First-principles data

HSE06@PBE gives InAl₂BP₄ (P3m1, No. 156) a calculated band gap of 0.9 eV.

HSE06@PBE gives Si2GeO6 (C222) (at 20 GPa) a calculated band gap of 4.7 eV.

PW91 gives GeHf₂O₆ (C222, No. 21) ((100) in-plane biaxial strain of -1%) a calculated band gap of 4.3 eV.

HSE06@PBE gives Ge₂In₂O₅ (P-3m1, No. 164) a calculated band gap of 1.1 eV.

r2SCAN0 gives Ba₂PbSnO₆ (Fm-3m, No. 225) a calculated band gap of 2.0 eV.

SCAN gives α-CsPbI3 (Pm-3m) a calculated band gap of 1.6 eV.

HSE06@PBE gives wurtzite BeTe ((0001) in-plane biaxial strain of -2.25%) (remark: doubtful: the step to a band edge, which was taken from another method's bands, may not hold here) a calculated band gap of 2.5 eV. In experiments on unstrained BeTe (F-43m), the band gap is 2.8 eV (indirect).

WC predicts that Co₄HfZrSi₄ (C2/m, No. 12) ((010) in-plane biaxial strain of +1%) has a calculated band gap of 0.0 eV.

GLLB-SC predicts that In₂SeS (P-6m2, No. 187) (uniaxial [11-20] strain of -1.5%) has a calculated band gap of 1.3 eV.

HSE06@PBE predicts that a sheet of SnS2 (+0.75% biaxial strain in its plane) has a calculated band gap of 2.4 eV.

PBEsol gives InGaN₂ (R-3m, No. 166) a calculated band gap of 0.5 eV. When In0.5Ga0.5N (alloy, wurtzite, P63mc) is measured, the band gap is 1.75 eV (film, 295 K, optical absorption).

HSE06@PBE predicts that Tl2N2O3S3 (Pm) has a calculated band gap of 1.2 eV.

PBE gives ScNbSi₂ (Pmn2₁, No. 31) ((010) in-plane biaxial strain of +2.4%) a calculated band gap of 0.0 eV.

r2SCAN predicts that MgZn₂O₃ (Imm2, No. 44) has a calculated band gap of 1.9 eV. Measurements on MgZn2O3 (alloy, P63mc) find a band gap of 3.99 eV (film, optical transmission).

PBEsol gives RhNiAl2 (P4/mmm) (+2.4% uniaxial strain along [001], other dimensions held) a calculated band gap of 0.0 eV.

PBE predicts that PtRh₂Ni₃Al₆ (Pmm2, No. 25) has a calculated band gap of 0.0 eV.

HSE06 predicts that GeSi₂ (P3m1, No. 156) ((11-20) in-plane biaxial strain of -1.6%) has a calculated band gap of 0.8 eV.

PBEsol predicts that BaSnCO (P3m1, No. 156) (under 1 GPa) (remark: doubtful: the gap is so narrow that the bands may be crossed or inverted) has a calculated band gap of 0.1 eV.

B3LYP gives 4H-Ge (+3% (0001) biaxial strain, out-of-plane dimension fixed) a calculated band gap of 0.0 eV.

RPBE gives Li₂TaSbO₆ (R3, No. 146) ((11-20) in-plane biaxial strain of +2.4%) a calculated band gap of 2.8 eV.

PBE+U predicts that Bi₂TiAlO₆ (R3, No. 146) has a calculated band gap of 0.0 eV.

WC predicts that tetragonal WO₃ (P4/nmm, No. 129) has a calculated band gap of 0.5 eV. In experiments on WO3 (P21/c), the band gap is 2.6 eV (n-type).

PBE predicts that Cs₂LuAgI₆ (Fm-3m, No. 225) ([110], [001] shear strain component = +0.75%) has a calculated band gap of 2.1 eV.

HSE06 predicts that NaYF4 (R-3m) (+1.5% uniaxial strain along [0001], other dimensions held) has a calculated band gap of 8.8 eV.